Simulation summary

crystal, symmetry, system, functional, remark, result, lab value
AlAg2, "I4/mmm, No. 139", -, EAM (force field), doubtful: it relaxed to a cell whose proportions differ from the given one's by over 8%; without LO-TO splitting, highest phonon wavenumber at q = 0 (without LO–TO splitting) 232 cm-1, -
ordered Mg0.4Zn0.6S0.8Se0.2, "I-4m2, No. 119", -, GGA-PBEsol, -, enthalpy of formation -1.01 eV/atom, -
ZnHg3Se4, Amm2, -, DFT-LDA, -, mean atomic volume 26.2 Å^3/atom, -
V6RuMo, "Amm2, No. 38", -, DFT-LDA, -, D(E) averaged from about 0.2 eV below to about 0.2 eV above EF 1.030 states/eV per atom, -
MgSiN2, P3m1, -, r²SCAN, -, modulus of rigidity (Hill average) 91.99 GPa; Hill-averaged Young's modulus 232.9 GPa; elastic constant C11 320.6 GPa; elastic constant C12 113.6 GPa; elastic constant C13 70.77 GPa, "MgSiN2 (Pna21): shear modulus = 113 GPa (powder), Young's modulus = 281 GPa (ceramic)"
NbWMo, "P3m1, No. 156", -, GGA-PBEsol, -, "D(E) averaged from about 0.2 eV below to about 0.2 eV above EF 0.491 states/eV per atom; avg. Fermi velocity vF 7.703 10⁵ m/s; Drude plasma energy ħω_p averaged over directions 7.888 eV; intraband plasma energy for polarisation parallel to the basal plane 7.856 eV; bare c-axis plasma frequency ωp,c 7.954 eV; directionally averaged resistivity–mean free path product 7.353 10⁻¹⁶ Ω m²", -
CdTe, -, -, AFQMC, -, cohesive energy (E_coh) 2.294 eV/atom, cohesive energy = 2.1 eV per atom
K2ThBr6, "P-31m, No. 162", uniaxially strained by +2% along [11-20], r2SCAN+rVV10+SOC, -, "E(ε) − E(0) 0.634 meV atom⁻¹; uniaxial stress (+ tensile, − compressive) 0.267 GPa", -
BiSb5As3Se3, "Cm, No. 8", -, BEEF-vdW, doubtful: it includes the strain energy of another functional's geometry, excess enthalpy over a mechanical mixture of R-3m Bi2AsSe and R-3m Sb2AsSe 2.773 meV atom⁻¹, -
La2PdZn, "Amm2, No. 38", -, PET-OMAD-S (machine-learned potential), doubtful: it relaxed to a cell whose proportions differ from the given one's by over 8%; without LO-TO splitting, highest phonon wavenumber at q = 0 (without LO–TO splitting) 179 cm-1, -
ZnScInSSe3, P1, -, WC, doubtful, orientationally averaged effective hole mass (harmonic average) 0.899 m_e, -
ordered Sc0.25Ga0.25Al0.5N, "Cmmm, No. 65", "biaxial ε∥ = -1%, (100) plane", B3PW91, -, calculated Eg 3.74 eV, -
CdHgZn2Te4, I-4, -, r2SCAN+D3(BJ), -, effective mass of electrons 0.08 m_e, -
rutile SnO2, "P42/mnm, No. 136", "biaxial ε∥ = +1%, (100) plane", PET-OMAD-S+D3(BJ) (machine-learned potential), -, mean atomic volume 12.1 Å^3/atom, unstrained SnO2 (P42/mnm): volume = 11.92 Å³/atom (diffraction)
Ta4Nb2Mo, "Cmmm, No. 65", -, GGA-PBEsol, -, D(E) averaged from about 0.4 eV below to about 0.4 eV above EF 0.946 states/eV per atom; modulus of rigidity (Hill average) 48.63 GPa; Hill-averaged Young's modulus 135.1 GPa; ω_max(Γ) of the simulation cell 319.1 cm-1; excess enthalpy over a mechanical mixture of P6/mmm Ta4Nb3 and P6/mmm Ta4Mo3 -4.545 meV atom⁻¹; νH 0.389, -
RbCdIrCl6, "P312, No. 149", -, r²SCAN, doubtful, effective mass of electrons 5.01 m_e, -